Computed values

At the Boltzmann equation in r2SCAN+rVV10 level, MgCdZn2Te4 [I-4] (temperature: 300) shows a mean lattice thermal conductivity at 300 K by the Boltzmann equation in r2SCAN of 6.76 W/(m K), a lattice thermal conductivity in r2SCAN with dispersion forces at 300 K in the worst direction of 6.53 W/(m K), a ratio of the best direction's lattice thermal conductivity to the worst's at 300 K by the Boltzmann equation in r2SCAN of 1.05, a mean width of the phonons, as a share of their frequency, at 300 K by the Boltzmann equation in r2SCAN of 1.13 % and a share of the lattice thermal conductivity that is tunnelling between modes at 300 K by the Boltzmann equation in r2SCAN of 1.10 %.

According to Boltzmann equation in r2SCAN, ZrGe2O6 [P-31m] (temperature: 300, grain: 1) has a mean lattice thermal conductivity at 300 K by the Boltzmann equation in r2SCAN of 17.13 W/(m K), a lattice thermal conductivity in its worst direction at 300 K by the Boltzmann equation in r2SCAN of 15.90 W/(m K), a ratio of the best direction's lattice thermal conductivity to the worst's at 300 K by the Boltzmann equation in r2SCAN of 1.12, a mean width of the phonons, as a share of their frequency, at 300 K by the Boltzmann equation in r2SCAN of 1.20 %, a share of the lattice thermal conductivity that is tunnelling between modes at 300 K by the Boltzmann equation in r2SCAN of 2.57 % and a mean lattice thermal conductivity in grains of 1 nm at 300 K by the Boltzmann equation in r2SCAN of 1.65 W/(m K).

At the Boltzmann equation in r2SCAN level, the scandium indium sulfide ScInS3 [Fddd] (temperature: 300) shows a mean lattice thermal conductivity at 300 K by the Boltzmann equation in r2SCAN of 2.20 W/(m K), a lattice thermal conductivity in its worst direction at 300 K by the Boltzmann equation in r2SCAN of 1.63 W/(m K), a ratio of the best direction's lattice thermal conductivity to the worst's at 300 K by the Boltzmann equation in r2SCAN of 1.65, a mean width of the phonons, as a share of their frequency, in r2SCAN at 300 K of 3.7 % and a share of the lattice thermal conductivity that is tunnelling between modes in r2SCAN at 300 K of 14.58 %.

According to Boltzmann equation in r2SCAN, sulvanite-type Cu3TaTe4 (temperature: 300) has a mean lattice thermal conductivity at 300 K by the Boltzmann equation in r2SCAN of 4.43 W/(m K), a lattice thermal conductivity in its worst direction at 300 K by the Boltzmann equation in r2SCAN of 4.43 W/(m K), a ratio of the best direction's lattice thermal conductivity to the worst's at 300 K by the Boltzmann equation in r2SCAN of 1.00, a mean width of the phonons, as a share of their frequency, in r2SCAN at 300 K of 1.3 % and a share of the lattice thermal conductivity that is tunnelling between modes at 300 K by the Boltzmann equation in r2SCAN of 0.98 %.

At the Boltzmann equation in r2SCAN level, the hafnium zirconium nitride HfZr2N4 [Pnma] (temperature: 300) shows a mean lattice thermal conductivity at 300 K by the Boltzmann equation in r2SCAN of 8.80 W/(m K), a lattice thermal conductivity in r2SCAN at 300 K in the worst direction of 5.60 W/(m K), a ratio of the best direction's lattice thermal conductivity to the worst's at 300 K by the Boltzmann equation in r2SCAN of 2.61, a mean width of the phonons, as a share of their frequency, at 300 K by the Boltzmann equation in r2SCAN of 1.92 % and a share of the lattice thermal conductivity that is tunnelling between modes at 300 K by the Boltzmann equation in r2SCAN of 7.52 %.

According to Boltzmann equation in r2SCAN, CdGaSbTe [R3m] (temperature: 300, grain: 20) has a mean lattice thermal conductivity at 300 K by the Boltzmann equation in r2SCAN of 7.57 W/(m K), a lattice thermal conductivity in its worst direction at 300 K by the Boltzmann equation in r2SCAN of 6.42 W/(m K), a ratio of the best direction's lattice thermal conductivity to the worst's at 300 K by the Boltzmann equation in r2SCAN of 1.27, a mean width of the phonons, as a share of their frequency, at 300 K by the Boltzmann equation in r2SCAN of 1.10 %, a share of the lattice thermal conductivity that is tunnelling between modes at 300 K by the Boltzmann equation in r2SCAN of 0.50 % and a mean lattice thermal conductivity in r2SCAN at 300 K in grains of 20 nm of 2.13 W/(m K).

At the Boltzmann equation in r2SCAN+rVV10 level, Be5Te3Se2 [C2] (temperature: 300) shows a mean lattice thermal conductivity at 300 K by the Boltzmann equation in r2SCAN of 36.83 W/(m K), a lattice thermal conductivity in its worst direction at 300 K by the Boltzmann equation in r2SCAN of 35.78 W/(m K), a ratio of the best direction's lattice thermal conductivity to the worst's at 300 K by the Boltzmann equation in r2SCAN of 1.07, a mean width of the phonons, as a share of their frequency, at 300 K by the Boltzmann equation in r2SCAN of 0.26 % and a share of the lattice thermal conductivity that is tunnelling between modes at 300 K by the Boltzmann equation in r2SCAN of 0.26 %.

At the Boltzmann equation in r2SCAN+rVV10 level, TlCuTiS3 [Cmc21] (temperature: 300) shows a mean lattice thermal conductivity at 300 K by the Boltzmann equation in r2SCAN of 1.36 W/(m K), a lattice thermal conductivity in r2SCAN with dispersion forces at 300 K in the worst direction of 0.47 W/(m K), a ratio of the lattice thermal conductivity in r2SCAN with dispersion forces at 300 K in the best direction to that in the worst of 5.73, a mean width of the phonons, as a share of their frequency, in r2SCAN with dispersion forces at 300 K of 4.8 % and a share of the lattice thermal conductivity that is tunnelling between modes at 300 K by the Boltzmann equation in r2SCAN of 12.00 %.

At the Boltzmann equation in r2SCAN+rVV10 level, AlAsO3 [Pnma] (temperature: 300) shows a mean lattice thermal conductivity at 300 K by the Boltzmann equation in r2SCAN of 6.68 W/(m K), a lattice thermal conductivity in r2SCAN with dispersion forces at 300 K in the worst direction of 6.27 W/(m K), a ratio of the lattice thermal conductivity in r2SCAN with dispersion forces at 300 K in the best direction to that in the worst of 1.11, a mean width of the phonons, as a share of their frequency, in r2SCAN with dispersion forces at 300 K of 2.5 % and a share of the lattice thermal conductivity that is tunnelling between modes at 300 K by the Boltzmann equation in r2SCAN of 9.31 %.

At the Boltzmann equation in r2SCAN+rVV10 level, the magnesium zinc telluride Mg3ZnTe4 [I-42m] (temperature: 300) shows a mean lattice thermal conductivity at 300 K by the Boltzmann equation in r2SCAN of 11.00 W/(m K), a lattice thermal conductivity in its worst direction at 300 K by the Boltzmann equation in r2SCAN of 10.84 W/(m K), a ratio of the best direction's lattice thermal conductivity to the worst's at 300 K by the Boltzmann equation in r2SCAN of 1.02, a mean width of the phonons, as a share of their frequency, at 300 K by the Boltzmann equation in r2SCAN of 0.95 % and a share of the lattice thermal conductivity that is tunnelling between modes at 300 K by the Boltzmann equation in r2SCAN of 0.87 %.

According to Boltzmann equation in r2SCAN+rVV10, CdAl4As4Se [Cm] (temperature: 300) has a mean lattice thermal conductivity at 300 K by the Boltzmann equation in r2SCAN of 10.89 W/(m K), a lattice thermal conductivity in its worst direction at 300 K by the Boltzmann equation in r2SCAN of 8.76 W/(m K), a ratio of the best direction's lattice thermal conductivity to the worst's at 300 K by the Boltzmann equation in r2SCAN of 1.61, a mean width of the phonons, as a share of their frequency, in r2SCAN with dispersion forces at 300 K of 0.6 % and a share of the lattice thermal conductivity that is tunnelling between modes in r2SCAN with dispersion forces at 300 K of 0.83 %.

At the Boltzmann equation in r2SCAN level, the silver magnesium aluminum sulfide AgMg2AlS4 [I-42m] shows a mean lattice thermal conductivity at 300 K by the Boltzmann equation in r2SCAN of 3.68 W/(m K), a lattice thermal conductivity in its worst direction at 300 K by the Boltzmann equation in r2SCAN of 3.61 W/(m K), a ratio of the best direction's lattice thermal conductivity to the worst's at 300 K by the Boltzmann equation in r2SCAN of 1.06, a mean width of the phonons, as a share of their frequency, at 300 K by the Boltzmann equation in r2SCAN of 2.15 % and a share of the lattice thermal conductivity that is tunnelling between modes at 300 K by the Boltzmann equation in r2SCAN of 4.62 %.

According to Boltzmann equation in r2SCAN, the calcium niobium oxide CaNb2O4 [Pbcm] (temperature: 300) has a mean lattice thermal conductivity at 300 K by the Boltzmann equation in r2SCAN of 16.86 W/(m K), a lattice thermal conductivity in r2SCAN at 300 K in the worst direction of 4.94 W/(m K), a ratio of the best direction's lattice thermal conductivity to the worst's at 300 K by the Boltzmann equation in r2SCAN of 4.79, a mean width of the phonons, as a share of their frequency, at 300 K by the Boltzmann equation in r2SCAN of 0.63 % and a share of the lattice thermal conductivity that is tunnelling between modes at 300 K by the Boltzmann equation in r2SCAN of 2.25 %.

According to Boltzmann equation in r2SCAN+rVV10, In3AsP2 [Imm2] (temperature: 300) has a mean lattice thermal conductivity at 300 K by the Boltzmann equation in r2SCAN of 38.71 W/(m K), a lattice thermal conductivity in r2SCAN with dispersion forces at 300 K in the worst direction of 38.07 W/(m K), a ratio of the lattice thermal conductivity in r2SCAN with dispersion forces at 300 K in the best direction to that in the worst of 1.03, a mean width of the phonons, as a share of their frequency, in r2SCAN with dispersion forces at 300 K of 0.7 % and a share of the lattice thermal conductivity that is tunnelling between modes at 300 K by the Boltzmann equation in r2SCAN of 0.00 %.

According to Boltzmann equation in r2SCAN+rVV10, the yttrium copper telluride Y5CuTe4 [C2/m] (temperature: 300) (remark: without scattering by electrons; metallic, and in good metals electrons carry most of the heat; the lattice part leaves out scattering by electrons, so may be too high) has a mean lattice thermal conductivity at 300 K by the Boltzmann equation in r2SCAN of 7.78 W/(m K), a lattice thermal conductivity in r2SCAN with dispersion forces at 300 K in the worst direction of 5.86 W/(m K) and a ratio of the lattice thermal conductivity in r2SCAN with dispersion forces at 300 K in the best direction to that in the worst of 1.53.

According to Boltzmann equation in r2SCAN, BiSc3(BO3)4 [R3] (temperature: 300) has a mean lattice thermal conductivity at 300 K by the Boltzmann equation in r2SCAN of 3.42 W/(m K), a lattice thermal conductivity in its worst direction at 300 K by the Boltzmann equation in r2SCAN of 3.33 W/(m K), a ratio of the best direction's lattice thermal conductivity to the worst's at 300 K by the Boltzmann equation in r2SCAN of 1.08, a mean width of the phonons, as a share of their frequency, in r2SCAN at 300 K of 2.2 % and a share of the lattice thermal conductivity that is tunnelling between modes at 300 K by the Boltzmann equation in r2SCAN of 17.28 %.

At the Boltzmann equation in r2SCAN level, wurtzite MgTe (temperature: 300) shows a mean lattice thermal conductivity at 300 K by the Boltzmann equation in r2SCAN of 16.21 W/(m K), a lattice thermal conductivity in its worst direction at 300 K by the Boltzmann equation in r2SCAN of 15.09 W/(m K), a ratio of the best direction's lattice thermal conductivity to the worst's at 300 K by the Boltzmann equation in r2SCAN of 1.22, a mean width of the phonons, as a share of their frequency, at 300 K by the Boltzmann equation in r2SCAN of 0.86 % and a share of the lattice thermal conductivity that is tunnelling between modes at 300 K by the Boltzmann equation in r2SCAN of 0.18 %.

At the Boltzmann equation in r2SCAN level, the tin vanadium oxide SnV2O6 [P4_2/mnm] (temperature: 300) (remark: without scattering by spins) shows a mean lattice thermal conductivity at 300 K by the Boltzmann equation in r2SCAN of 6.15 W/(m K), a lattice thermal conductivity in r2SCAN at 300 K in the worst direction of 5.88 W/(m K) and a ratio of the lattice thermal conductivity in r2SCAN at 300 K in the best direction to that in the worst of 1.07.

According to Boltzmann equation in r2SCAN+rVV10, Cu4TiTe4 [P-43m] (temperature: 300) has a mean lattice thermal conductivity at 300 K by the Boltzmann equation in r2SCAN of 5.24 W/(m K), a lattice thermal conductivity in its worst direction at 300 K by the Boltzmann equation in r2SCAN of 5.24 W/(m K), a ratio of the best direction's lattice thermal conductivity to the worst's at 300 K by the Boltzmann equation in r2SCAN of 1.00, a mean width of the phonons, as a share of their frequency, in r2SCAN with dispersion forces at 300 K of 1.5 % and a share of the lattice thermal conductivity that is tunnelling between modes at 300 K by the Boltzmann equation in r2SCAN of 1.81 %.

According to Boltzmann equation in r2SCAN+rVV10, Cd4ZnSe5 [I-4] (temperature: 300) has a mean lattice thermal conductivity at 300 K by the Boltzmann equation in r2SCAN of 4.64 W/(m K), a lattice thermal conductivity in its worst direction at 300 K by the Boltzmann equation in r2SCAN of 4.07 W/(m K), a ratio of the best direction's lattice thermal conductivity to the worst's at 300 K by the Boltzmann equation in r2SCAN of 1.21, a mean width of the phonons, as a share of their frequency, at 300 K by the Boltzmann equation in r2SCAN of 2.41 % and a share of the lattice thermal conductivity that is tunnelling between modes at 300 K by the Boltzmann equation in r2SCAN of 2.75 %.

According to Boltzmann equation in r2SCAN, CuMg2GaSe4 [I-4] (temperature: 300) has a mean lattice thermal conductivity at 300 K by the Boltzmann equation in r2SCAN of 6.50 W/(m K), a lattice thermal conductivity in its worst direction at 300 K by the Boltzmann equation in r2SCAN of 6.30 W/(m K), a ratio of the best direction's lattice thermal conductivity to the worst's at 300 K by the Boltzmann equation in r2SCAN of 1.05, a mean width of the phonons, as a share of their frequency, at 300 K by the Boltzmann equation in r2SCAN of 1.36 % and a share of the lattice thermal conductivity that is tunnelling between modes at 300 K by the Boltzmann equation in r2SCAN of 1.53 %.

At the Boltzmann equation in r2SCAN+rVV10 level, the magnesium zinc sulfide MgZnS2 [Pna2_1] (temperature: 300) shows a mean lattice thermal conductivity at 300 K by the Boltzmann equation in r2SCAN of 12.72 W/(m K), a lattice thermal conductivity in r2SCAN with dispersion forces at 300 K in the worst direction of 12.1 W/(m K), a ratio of the lattice thermal conductivity in r2SCAN with dispersion forces at 300 K in the best direction to that in the worst of 1.11, a mean width of the phonons, as a share of their frequency, in r2SCAN with dispersion forces at 300 K of 1.1 % and a share of the lattice thermal conductivity that is tunnelling between modes at 300 K by the Boltzmann equation in r2SCAN of 1.54 %.

At the Boltzmann equation in r2SCAN level, ZnGeAsP [Cc] (temperature: 300) shows a mean lattice thermal conductivity at 300 K by the Boltzmann equation in r2SCAN of 22.50 W/(m K), a lattice thermal conductivity in its worst direction at 300 K by the Boltzmann equation in r2SCAN of 21.27 W/(m K), a ratio of the best direction's lattice thermal conductivity to the worst's at 300 K by the Boltzmann equation in r2SCAN of 1.13, a mean width of the phonons, as a share of their frequency, at 300 K by the Boltzmann equation in r2SCAN of 0.71 % and a share of the lattice thermal conductivity that is tunnelling between modes at 300 K by the Boltzmann equation in r2SCAN of 0.36 %.

At the Boltzmann equation in r2SCAN+rVV10 level, Bi3AsS3 [R3m] (temperature: 300) (remark: without scattering by electrons) shows a mean lattice thermal conductivity at 300 K by the Boltzmann equation in r2SCAN of 2.83 W/(m K), a lattice thermal conductivity in r2SCAN at 300 K in the worst direction of 0.661 W/(m K) and a ratio of the best direction's lattice thermal conductivity to the worst's at 300 K by the Boltzmann equation in r2SCAN of 5.93.

Experimentally, CaCd2Sb2 (P-3m1) has a thermal conductivity of 1.06 W/(m K) (295 K, less the electrons' part, measured total less a negligible Wiedemann-Franz part). According to Boltzmann equation in r2SCAN, the calcium cadmium antimonide CaCd2Sb2 [P-3m1] (temperature: 300) has a mean lattice thermal conductivity at 300 K by the Boltzmann equation in r2SCAN of 1.94 W/(m K), a lattice thermal conductivity in its worst direction at 300 K by the Boltzmann equation in r2SCAN of 1.55 W/(m K), a ratio of the best direction's lattice thermal conductivity to the worst's at 300 K by the Boltzmann equation in r2SCAN of 1.38, a mean width of the phonons, as a share of their frequency, in r2SCAN at 300 K of 4.0 % and a share of the lattice thermal conductivity that is tunnelling between modes at 300 K by the Boltzmann equation in r2SCAN of 7.07 %.

At the Boltzmann equation in r2SCAN+D4 level, AlGeTe3 [R-3] (temperature: 300) shows a mean lattice thermal conductivity at 300 K by the Boltzmann equation in r2SCAN of 3.85 W/(m K), a lattice thermal conductivity in r2SCAN with dispersion forces at 300 K in the worst direction of 1.05 W/(m K), a ratio of the best direction's lattice thermal conductivity to the worst's at 300 K by the Boltzmann equation in r2SCAN of 4.99, a mean width of the phonons, as a share of their frequency, in r2SCAN with dispersion forces at 300 K of 2.3 % and a share of the lattice thermal conductivity that is tunnelling between modes at 300 K by the Boltzmann equation in r2SCAN of 3.10 %.

According to Boltzmann equation in r2SCAN, ilmenite-type MgGeO3 [R-3] (temperature: 300) has a mean lattice thermal conductivity at 300 K by the Boltzmann equation in r2SCAN of 16.97 W/(m K), a lattice thermal conductivity in r2SCAN at 300 K in the worst direction of 14.66 W/(m K), a ratio of the best direction's lattice thermal conductivity to the worst's at 300 K by the Boltzmann equation in r2SCAN of 1.24, a mean width of the phonons, as a share of their frequency, at 300 K by the Boltzmann equation in r2SCAN of 1.16 % and a share of the lattice thermal conductivity that is tunnelling between modes at 300 K by the Boltzmann equation in r2SCAN of 2.15 %.

According to Boltzmann equation in r2SCAN, CuInTeS [Cc] (temperature: 300) has a mean lattice thermal conductivity at 300 K by the Boltzmann equation in r2SCAN of 5.90 W/(m K), a lattice thermal conductivity in its worst direction at 300 K by the Boltzmann equation in r2SCAN of 5.18 W/(m K), a ratio of the best direction's lattice thermal conductivity to the worst's at 300 K by the Boltzmann equation in r2SCAN of 1.29, a mean width of the phonons, as a share of their frequency, in r2SCAN at 300 K of 1.9 % and a share of the lattice thermal conductivity that is tunnelling between modes in r2SCAN at 300 K of 1.13 %.

According to Boltzmann equation in r2SCAN+rVV10, the lanthanum tin sulfide La3SnS6 [Cm] (temperature: 300, grain: 20) has a mean lattice thermal conductivity at 300 K by the Boltzmann equation in r2SCAN of 1.21 W/(m K), a lattice thermal conductivity in its worst direction at 300 K by the Boltzmann equation in r2SCAN of 1.01 W/(m K), a ratio of the best direction's lattice thermal conductivity to the worst's at 300 K by the Boltzmann equation in r2SCAN of 1.47, a mean width of the phonons, as a share of their frequency, at 300 K by the Boltzmann equation in r2SCAN of 3.10 %, a share of the lattice thermal conductivity that is tunnelling between modes at 300 K by the Boltzmann equation in r2SCAN of 21.00 % and a mean lattice thermal conductivity in r2SCAN with dispersion forces at 300 K in grains of 20 nm of 0.787 W/(m K).

At the Boltzmann equation in r2SCAN+rVV10 level, the zirconium tin selenide ZrSnSe4 [P-3m1] (temperature: 300) shows a mean lattice thermal conductivity at 300 K by the Boltzmann equation in r2SCAN of 7.09 W/(m K), a lattice thermal conductivity in its worst direction at 300 K by the Boltzmann equation in r2SCAN of 1.33 W/(m K), a ratio of the best direction's lattice thermal conductivity to the worst's at 300 K by the Boltzmann equation in r2SCAN of 7.50, a mean width of the phonons, as a share of their frequency, at 300 K by the Boltzmann equation in r2SCAN of 1.71 % and a share of the lattice thermal conductivity that is tunnelling between modes at 300 K by the Boltzmann equation in r2SCAN of 1.57 %.

According to Boltzmann equation in r2SCAN, the hafnium tin oxide Hf3SnO8 [P2] (temperature: 300, grain: 1) has a mean lattice thermal conductivity at 300 K by the Boltzmann equation in r2SCAN of 11.42 W/(m K), a lattice thermal conductivity in its worst direction at 300 K by the Boltzmann equation in r2SCAN of 8.49 W/(m K), a ratio of the best direction's lattice thermal conductivity to the worst's at 300 K by the Boltzmann equation in r2SCAN of 1.55, a mean width of the phonons, as a share of their frequency, at 300 K by the Boltzmann equation in r2SCAN of 1.28 %, a share of the lattice thermal conductivity that is tunnelling between modes at 300 K by the Boltzmann equation in r2SCAN of 2.68 % and a mean lattice thermal conductivity in grains of 1 nm at 300 K by the Boltzmann equation in r2SCAN of 1.25 W/(m K).

In the lab, CdSnP2 (I-42d) shows a thermal conductivity of 14 W/(m K) (chalcopyrite, 300 K). At the Boltzmann equation in r2SCAN level, chalcopyrite CdSnP2 [I-42d] shows a mean lattice thermal conductivity at 300 K by the Boltzmann equation in r2SCAN of 17.23 W/(m K), a lattice thermal conductivity in its worst direction at 300 K by the Boltzmann equation in r2SCAN of 16.98 W/(m K), a ratio of the best direction's lattice thermal conductivity to the worst's at 300 K by the Boltzmann equation in r2SCAN of 1.04, a mean width of the phonons, as a share of their frequency, at 300 K by the Boltzmann equation in r2SCAN of 0.48 % and a share of the lattice thermal conductivity that is tunnelling between modes at 300 K by the Boltzmann equation in r2SCAN of 0.60 %.